Simulation summary

AlLaO<sub>3</sub> (P-1, #2); DFT (r2SCAN); V/N: 15 Å³/atom; vs lab value: AlLaO3 (Pm-3m): volume = 11.11 Å³/atom (diffraction)
CdGaAsS (R3m), (11-20) surface; DFT (r2SCAN); surface energy: 0.6 J m⁻²
PdNiBa<sub>2</sub>O<sub>5</sub> (P-1, #2); r²SCAN+U; site magnetic moment (max.): 0.81 Bohr magnetons; spontaneous magnetization: 0.00 T; FM stabilisation energy against the most favourable competing order: -2 meV per magnetic atom
VAu (P4/nmm); DFT (r2SCAN); density: 12.84 g/cm^3; cohesive energy per atom: 4.15 eV atom⁻¹; electronic DOS g(E<sub>F</sub>): 0.096 per eV per atom
V6InGa (Pm-3), (210) surface; DFT (r2SCAN); surface energy: 2.1 J m⁻²
Bi<sub>2</sub>LaK<sub>3</sub>Se<sub>6</sub> (C2/m, #12); r²SCAN+rVV10; net magnetic moment μ: 0.0 Bohr magnetons per atom
Ni<sub>10</sub>LaCa (P6/mmm, #191); DFT (r2SCAN); formation energy per atom: -0.2 eV atom⁻¹
CsTiTe2 (R-3m), (11-20) surface; DFT (r2SCAN); surface energy: 0.2 J m⁻²
BeSiN<sub>2</sub> (R32, #155); GW (G0W0 from r²SCAN); computed band gap: 5.8 eV
SnCrSrAs<sub>2</sub> (P4/nmm, #129); DFT (r2SCAN); formation energy per atom: -0.5 eV atom⁻¹
magnesite (MgCO3) (R-3c); r²SCAN+rVV10; density: 3.05 g/cm^3; energy relative to competing phases: -178 meV atom⁻¹; cohesive energy per atom: 5.87 eV atom⁻¹; vs lab value: density = 3 g/cm³ (magnesite, 288 to 293 K), cohesive energy = 2707.7 kJ/mol (298.15 K, atomisation enthalpy at 298 K)
FeTi<sub>2</sub>N (P4/nmm, #129); DFT (r2SCAN); site magnetic moment (max.): 2.54 Bohr magnetons; spontaneous magnetization: 0.15 T; absolute value of the spin polarization at E<sub>F</sub>: 8 %; FM stabilisation energy against the most favourable competing order: 5 meV per magnetic atom
Hg<sub>2</sub>Li<sub>3</sub>NaO<sub>4</sub> (C222, #21); DFT (r2SCAN); net magnetic moment μ: 0.0 Bohr magnetons per atom
AcNbO4 (P2/c); DFT (r2SCAN); bulk modulus B<sub>0</sub>: 130 GPa
GaYBaO<sub>4</sub> (Pnma, #62), spin polarization neglected; r²SCAN+U; density: 6.31 g/cm^3
(001)-oriented InSc<sub>2</sub>Ba<sub>3</sub>NaAs<sub>2</sub>O<sub>5</sub> surface (I-4m2, #119); DFT (r2SCAN) (remark: may be polar); surface energy: 0.9 J m⁻²